[MACE-MPA-0 (machine-learned potential)] InCo2Ta (Fm-3m, No. 225): atomic volume = 14.5 Å3/atom
[HSE06+D3] BiSBr (P21/m): atomic volume = 31.1 Å3/atom [experiment: BiSBr (Pnma): volume = 26.00 Å³/atom (diffraction)]
[PET-OMAD-S (machine-learned potential)] RhAgK2H6 (P-3m1, No. 164): atomic volume = 14.6 Å3/atom
[DFT-PBEsol] HfSnO4 (Cmmm), at 2.5 GPa: atomic volume = 12.2 Å3/atom
[BLYP] AlB3N4 (P-4m2, No. 115), under 3 GPa: atomic volume = 7.1 Å3/atom
[DFT-PBEsol] discandium trisulfide (C2/c, No. 15): atomic volume = 20.5 Å3/atom
[DFT-HSE06] Ir3Si2Al (P4/mmm, No. 123): atomic volume = 13.2 Å3/atom
[HISS] PtSr3Ba2 (C2/m, No. 12): atomic volume = 52.0 Å3/atom
[TM] InCu4Au (F-43m, No. 216): atomic volume = 13.7 Å3/atom
[DFT-PBEsol] Mo4WRu3 (I4/mmm): atomic volume = 14.8 Å3/atom
[PET-OMAD-S (machine-learned potential)] ordered Sc0.5In0.25Ga0.25N (R3m, No. 160), +2.4% uniaxial deformation along [0001]: atomic volume = 11.2 Å3/atom
[DFT (LDA)] Nowotny–Juza lithium zinc arsenide, under 1.5 GPa: atomic volume = 15.9 Å3/atom
[WC] Mg3Y2Hf (P4/mmm): atomic volume = 24.4 Å3/atom
[r2SCAN+rVV10] BaBi2Se4 (R-3m): atomic volume = 30.8 Å3/atom
[DFT-HSE06] Li2ZnCl2Br2 (Cmmm): atomic volume = 21.2 Å3/atom
[DFT (LDA)] H2HgNCl (Pmma, No. 51), +0.5% uniaxial deformation along [010]: atomic volume = 13.8 Å3/atom
[DFT-r2SCAN] Ga2In2Ba (I4/mmm, No. 139), (110)-plane biaxial strain: +1.2%: atomic volume = 26.3 Å3/atom
[HSE03] GeSn6C (P3m1, No. 156), (0001)-plane biaxial strain: +2.4%: atomic volume = 29.7 Å3/atom
[DFT-r2SCAN] ordered In0.5Al0.5Se (R3m, No. 160): atomic volume = 23.3 Å3/atom
[DFT-PBEsol] Pb3SSe2 (C2/c): atomic volume = 27.5 Å3/atom
[vdW-DF-cx] ordered GeS0.2Se0.6Te0.2 (I4mm, No. 107): atomic volume = 23.5 Å3/atom
[DFT-r2SCAN] A15 V3Ge (Pm-3n, No. 223), -1.5% uniaxial deformation along [001]: atomic volume = 13.2 Å3/atom [experiment: unstrained V3Ge (Pm-3n): volume = 13.69 Å³/atom (diffraction)]
[DFT-r2SCAN] Al2TaW (Cmmm, No. 65): atomic volume = 15.9 Å3/atom
[EAM (force field)] ZrCuAg (P4/nmm): atomic volume = 17.3 Å3/atom
[DFT-HSE06] FeCa2O3 (Immm, No. 71) (remark: not the ground state): atomic volume = 12.5 Å3/atom
[DFT-PBEsol] ordered Si0.5Sn0.5 (R3m, No. 160): atomic volume = 26.9 Å3/atom
[DFT (LDA)] AsP5 (Cm, No. 8) (remark: doubtful: it relaxed to a cell whose proportions differ from the given one's by over 8%): atomic volume = 18.2 Å3/atom
[DFT-PBEsol] In4GaP3Sb2 (R3m), at 4 GPa: atomic volume = 26.1 Å3/atom
[DFT (LDA)] SnIn (P4/mmm, No. 123), +1% uniaxial deformation along [100] (remark: doubtful: the k-mesh, or the interpolation on it, may be too coarse): atomic volume = 25.6 Å3/atom
[Hartree-Fock+SOC] In4Al2As3Sb3 (P3m1): atomic volume = 30.7 Å3/atom
[DFT-PBEsol] HgCd3ZnTe5 (R3m): atomic volume = 33.0 Å3/atom
[optB88-vdW] ordered In0.6Al0.4P0.2Sb0.8 (R3m, No. 160), (0001)-plane biaxial strain: +1%: atomic volume = 32.7 Å3/atom